Computed values

* body-centered cubic Li: HSE06+D3 lattice constant a 3.320 Å [experiment: a = 3.509 Å (298 K, isotopically 7Li)]
* zircon-type LuVO4 [I41/amd]: PBEsol lattice constant a 7.006 Å, lattice constant c 6.176 Å [experiment: a = 7.025, c = 6.235 Å (powder)]
* B4La [P4/mbm]: BEEF-vdW lattice constant a 7.314 Å, lattice constant c 4.187 Å [experiment: a = 7.323, c = 4.181 Å (tetragonal)]
* Sm4GaSbS9 [Aea2]: PBE lattice constant a 13.741 Å, lattice constant b 14.105 Å, lattice constant c 14.439 Å [experiment: a = 13.64, b = 13.983, c = 14.166 Å (293 K, diffraction, on the paper's own axes)]